Experiment gives SrPbO3 (Pnma) a band gap of 1.76 eV (optical). With G0W0 and the Wannier-Mott model, for the lowest exciton, which may be dark or indirect, we obtain for orthorhombic SrPbO3 (Pnma) (on the r2SCAN structure) (remark: with the binding by the Wannier–Mott model) a computed optical gap of 1.42 eV.
With r2SCAN0, we obtain for double perovskite Ba2MgWO6 (Fm-3m) (remark: the highest polar mode's) a TO phonon at Γ of 606 cm⁻¹.
When Ti5Ge3 (P63/mcm) is measured, the volume is 16.06 Å³/atom (diffraction). Calculations on Ti₅Ge₃ (P6₃/mcm) with RPBE yield a volume of 16.6 Å³/atom.
When Co2TiAl (Fm-3m) is measured, the ordered moment is 0.35 μB (for Co). With BLYP, we obtain for L21 Co₂TiAl a spin moment of Co of 0.62 μB.
Experimentally, RuS2 (Pa-3) has a band gap of 1.3 eV (single crystal, optical). Calculations on pyrite-type RuS₂ (structure from r2SCAN relaxation) with r2SCAN with spin-orbit coupling yield a computed band gap of 0.86 eV.
Measurements on Be2SiO4 (R-3) find a C33 of 391 GPa and a C44 of 91.4 GPa (phenacite, single crystal, 298 K). Calculations on Be2SiO4 (R-3) with r2SCAN+D3 yield an elastic constant C33 of 409 GPa, an elastic constant C44 of 91.8 GPa and an elastic constant C66 of 96.8 GPa.
In experiments on RhGa3 (P42/mnm), the formation enthalpy is -179.6 kJ/mol (powder, high-temperature direct synthesis calorimetry). Calculations on RhGa3 (P42/mnm) with revPBE yield an energy of formation of -0.42 eV/atom.
With r2SCAN, we obtain for Ba2B6O9(OH)4 (P21) a lattice constant a of 6.847 Å, a lattice constant b of 8.736 Å, a lattice constant c of 8.499 Å and a cell angle β of 100.64 degrees.
With rVV10, we obtain for YB₆ (Pm3̄m) a volume of 9.8 Å³/atom.
With r2SCAN+D3, we obtain for Ca2AlNbO6 (P21/c) an energy of formation of -3.34 eV/atom.
In the lab, RuO2 (P42/mnm) shows a highest zone-centre phonon of 716 cm⁻¹ (rutile, single crystal, B2g, highest of Raman-active modes only, Raman scattering). Calculations on RuO2 (P42/mnm) with HSE06 (remark: without LO-TO splitting) yield a top optical phonon of 792 cm-1.
With BLYP, we obtain for (NH₄)₆Sb₄(SO₄)₃F₁₂ (P3) (remark: it relaxed far from the starting structure) an energy of formation of -1.16 eV/atom.
In the lab, Ba2Cu3O4Cl2 (I4/mmm) shows an ordered moment of 0.58 μB (for Cu, 5 K, neutron powder diffraction). Calculations on Ba2Cu3O4Cl2 (I4/mmm) with vdW-DF3-opt2 yield a spin moment of Cu of 0.42 μB.
Measurements on ZnAl2O4 (Fd-3m) find a shear modulus of 95.1 GPa (gahnite, Voigt-Reuss-Hill average, Brillouin scattering), a Young's modulus of 242 GPa (spinel, ceramic, fully dense), a C11 of 295 GPa (spinel, single crystal, 298 K, Brillouin scattering) and a C12 of 163 GPa (spinel, single crystal, 298 K, Brillouin scattering). With BEEF-vdW, we obtain for ZnAl2O4 spinel (Fd-3m) an isotropic shear modulus of 102 GPa, an isotropic Young's modulus of 259 GPa, an isotropic Poisson's ratio of 0.270, an elastic constant C11 of 273 GPa, an elastic constant C12 of 144 GPa and an elastic constant C13 of 144 GPa.
Calculations on Sr2PbO4-type Cd₂SnO₄ (structure from r2SCAN relaxation) with HSE06 with spin-orbit coupling yield a computed band gap of 2.05 eV.
In experiments on EuS (Fm-3m), the C44 is 27.3 GPa (NaCl type, single crystal). Calculations on rock-salt EuS (Fm-3m) with BEEF-vdW yield an elastic constant C33 of 119 GPa, an elastic constant C44 of 27.3 GPa and an elastic constant C66 of 27.3 GPa.
As measured, IrO2 (P42/mnm) has a formation enthalpy of -0.838 eV/atom (298 K). With optB86b-vdW, we obtain for IrO₂ (P4₂/mnm) an energy of formation of -0.95 eV/atom.
In experiments on CrB2 (P6/mmm), the volume is 7.82 Å³/atom (diffraction). Calculations on AlB2-type CrB₂ (P6/mmm) with BEEF-vdW yield a volume of 7.7 Å³/atom.
With LDA, we obtain for Ca₅(BO₃)₃F (Cm) an energy of formation of -3.31 eV/atom.
Measurements on Ag2CrO4 (Pnma) find a volume of 13.99 Å³/atom (diffraction). Calculations on orthorhombic Ag₂CrO₄ with BEEF-vdW yield a volume of 15.2 Å³/atom.
With PBE0, we obtain for Ag3VO4 (C2/c) (on the r2SCAN structure) a computed band gap of 2.77 eV.
With B3LYP, we obtain for BaMnO₃ (P6₃mc) (r2SCAN+U relaxed structure) a computed band gap of 4.18 eV.
Measurements on Sr2CaWO6 (P21/c) find a = 5.77, b = 5.854 Å (powder X-ray diffraction, on the paper's own axes). With HSEsol, we obtain for double perovskite Sr₂CaWO₆ (P2₁/c) a lattice constant a of 5.701 Å, a lattice constant b of 5.829 Å, a lattice constant c of 9.927 Å and a cell angle β of 125.20 degrees.
Experimentally, CsBi4Te6 (C2/m) has a = 51.92, b = 4.402, c = 14.512 Å (single crystal, 293 K, single-crystal X-ray diffraction, on the paper's own axes). With HSEsol, we obtain for CsBi₄Te₆ (C2/m) a lattice constant a of 51.570 Å, a lattice constant b of 4.361 Å, a lattice constant c of 14.404 Å and a cell angle β of 100.88 degrees.